First-principles data

According to r2SCAN, hexagonal NaNiAs in P6_3/mmc has a mean atomic volume of 19.4 Å3/atom.
According to PBE, Y3Co in Pnma has a mean atomic volume of 26.0 Å3/atom.
According to r2SCAN+rVV10, orthorhombic CuMnI3 in C222_1 has a mean atomic volume of 33.0 Å3/atom.
According to r2SCAN, hexagonal SrPd2Au3 in P6/mmm has a mean atomic volume of 20.1 Å3/atom.
According to r2SCAN, ScNi2Si2 in I4/mmm has a mean atomic volume of 13.7 Å3/atom.
At the r2SCAN level, WC in P63/mmc (no spin) shows a mean atomic volume of 10.2 Å3/atom. When WC (P-6m2) is measured, the volume is 10.38 Å³/atom (300 K, diffraction).
At the PBE level, orthorhombic NbCoGe in Pnma shows a mean atomic volume of 14.2 Å3/atom.
At the r2SCAN level, tetragonal NaTa3O8 in I-4 shows a mean atomic volume of 10.9 Å3/atom. In experiments on NaTa3O8 (Ibam), the volume is 11.05 Å³/atom (diffraction).
At the r2SCANh level, trigonal PbTi2O6 in P-31m shows a mean atomic volume of 11.3 Å3/atom.
At the r2SCAN+U level, tetragonal Mg2MoO5 in I4_1/amd (spin polarisation off) shows a mean atomic volume of 13.2 Å3/atom.
At the PBE level, cinnabar HgTe in P3121 shows a mean atomic volume of 33.8 Å3/atom. In experiments on HgTe (F-43m), the volume is 34.01 Å³/atom (diffraction).
At the r2SCAN+rVV10 level, tetragonal RbSrCl3 in P4/mmm shows a mean atomic volume of 31.3 Å3/atom.
According to r2SCAN, cubic Bi3Pt3O11 in Pn-3 has a mean atomic volume of 12.2 Å3/atom.
At the r2SCAN+rVV10 level, monoclinic LaPaSe4 in P2/m shows a mean atomic volume of 32.3 Å3/atom.
At the r2SCAN level, In2ZrBr6 in P4/mnc shows a mean atomic volume of 32.9 Å3/atom.
At the r2SCAN+U+rVV10 level, rhodochrosite (MnCO3) in R-3c shows a mean atomic volume of 10.2 Å3/atom. Measurements on it find a volume of 10.29 Å³/atom (295 K, diffraction).